DFT results

Ni4TeS3 (Pm) by r2SCAN+rVV10 → density of states within about 0.2 eV of the Fermi energy 0.694 states/eV per atom
Sc4AsSb2Bi (P2/m), -3.6% (001) biaxial strain by r²SCAN → density of states within about 0.2 eV of the Fermi energy 0.166 states/eV per atom, total energy per atom referenced to zero strain 24.34 meV per atom, mean in-plane stress σ_∥ (positive = tensile) -4.543 GPa
NiCo (Pm-3m) by GGA-PBEsol → density of states within about 0.2 eV of the Fermi energy 1.799 states/eV per atom, mean Fermi velocity ⟨v_F⟩ 2.200 10⁵ m/s, spin polarisation near the Fermi level -78.61 %, maximum site-projected spin moment 1.717 μ_B [measured: NiCo (alloy, Fm-3m): ordered moment 1.8 μB (for Co, neutron diffuse scattering)]
Ca2O2Cl3 (C2/m), -1% uniaxial strain parallel to [100] by AM05 → density of states within about 0.2 eV of the Fermi energy 0.654 states/eV per atom
MnGaGe (P4/nmm), -0.8% uniaxial strain parallel to [100] by BEEF-vdW → density of states within about 0.2 eV of the Fermi energy 0.488 states/eV per atom, spin polarisation near the Fermi level 24.16 %, maximum site-projected spin moment 2.309 μ_B [measured: unstrained MnGaGe (Cu2Sb type, P4/nmm): ordered moment 1.66 μB (for Mn, M(I) site)]
TaNi6Ga (P4/mmm) by r2SCAN+rVV10 → density of states within about 0.2 eV of the Fermi energy 0.238 states/eV per atom
La3CoSb (Pm-3m) by SCAN → density of states within about 0.2 eV of the Fermi energy 0.803 states/eV per atom
TiMoN2 (I4_1/amd) by HSEsol → density of states within about 0.2 eV of the Fermi energy 0.468 states/eV per atom
CaPdGeSi2 (I4mm) by SCAN → density of states within about 0.2 eV of the Fermi energy 0.282 states/eV per atom
TaNiSi (F-43m), +2% (001) biaxial strain by WC → density of states within about 0.2 eV of the Fermi energy 0.756 states/eV per atom, mean Fermi velocity ⟨v_F⟩ 3.718 10⁵ m/s
BaPd2Sn2 (C2/m), +1.6% uniaxial strain parallel to [100] by optB88-vdW → density of states within about 0.2 eV of the Fermi energy 0.540 states/eV per atom
Nb3In (Cmmm) by GGA-PBEsol → density of states within about 0.2 eV of the Fermi energy 0.959 states/eV per atom, Drude plasma energy ħω_p averaged over directions 5.842 eV, (ρλ)_avg over directions 7.854 10⁻¹⁶ Ω m², ΔE relative to P4/mmm 67.36 meV per atom